First-principles data

| formula | symmetry | case | experiment | method | remark | result |
|---|---|---|---|---|---|---|
| NbMnAl | P63/mmc | no spin | - | DFT (PBEsol) | - | a 4.328 angstrom; c-axis length 5.268 angstrom; density ρ 6.794 g cm⁻³; average nearest-neighbor distance 2.544 angstrom |
| intermetallic Sc4FeAl3 | P4/mmm, #123 | biaxial ε∥ = +1.6%, (001) plane | - | PET-OMat-S (machine-learned potential) | - | V/N 18.5 Å³/atom |
| Cs2VF2I4 | I4/mmm, #139 | - | - | BEEF-vdW | - | net magnetization 0.11 μB per atom |
| intermetallic Cd6Cu | R-3, #148 | - | - | SevenNet-l3i5 (machine-learned potential) | - | E_f 0.04 eV atom⁻¹ |
| ScNbO4 (scandium orthoniobate) | C2/c, #15 | - | ScNbO4 (P2/c): optical gap 4.8 eV (from a fit with excitons, not a Tauc plot, at room temperature, by diffuse reflectance, on a powder) | BLYP | - | calculated minimum vertical band gap 3.480 eV |
| Cu2HgGeSe3Te | Cm, #8 | - | - | SCAN+rVV10 | doubtful: it includes the strain energy of another functional's geometry | E_f -0.20 eV atom⁻¹ |
| Sn3Bi2Se3Te3 | C2/m, #12 | biaxial ε∥ = +1%, (010) plane | - | DFT (PBEsol) | - | density of electronic states g(E) within roughly 0.4 eV on either side of the Fermi level 0.310 states/eV per atom; ΔE vs. the undeformed cell 1.936 meV per atom; average of the two in-plane principal stresses (tension taken as positive) 1.062 GPa |
| V3MnAl2C2 (vanadium manganese aluminum carbide) | P3m1, #156 | - | - | PET-OMat-S (machine-learned potential) | without LO-TO splitting | maximum zone-center phonon frequency (no LO-TO splitting) 692 cm^-1 |
| Ba2ZrTiN4 | P4mm | - | - | WC | - | calculated bandgap energy 0.81 eV |
| intermetallic Pt3AgIn2 | P4/mmm, #123 | - | - | PET-OMAD-S (machine-learned potential) | - | E_f -0.28 eV atom⁻¹ |
| Mg4Hg2SeTe5 | Cm, #8 | - | - | DFT (r2SCAN) | - | hole eff. mass (directional harmonic avg.) 0.301 m₀ |
| PbGe2Si5 | Pmm2, #25 | P = 8 GPa | - | r2SCAN+rVV10 | doubtful | refractive index at 589 nm 4.490; extinction coefficient k at 589 nm 0.354 |
| PtPdV6Si4 (platinum palladium vanadium silicide) | Pm, #6 | -3% uniaxial strain parallel to [010] | - | DFT (r2SCAN) | - | V/N 13.4 Å³/atom |
| TiSi3O8 | P2/m, #10 | +1.5% (001) biaxial strain, out-of-plane dimension fixed | - | DFT (r2SCAN) | - | calculated bandgap energy 1.59 eV |
| Pr2Fe2O3Se2 | I4/mmm, #139 | - | - | hybrid DFT (HSE06) | doubtful | calculated bandgap energy 1.05 eV |
| Ti3S3Se2Te | P3m1, #156 | - | - | r2SCAN+D3(BJ) | - | density of electronic states g(E) within roughly 0.2 eV on either side of the Fermi level 0.283 states/eV per atom |